| Compound | Space group | Functional | Volume per atom [Å3/atom] | expt. |
|---|---|---|---|---|
| Pt3Zn | R-3m | r2SCAN meta-GGA | 14.8 | Pt3Zn (Pm-3m): volume = 14.75 Å³/atom (diffraction) |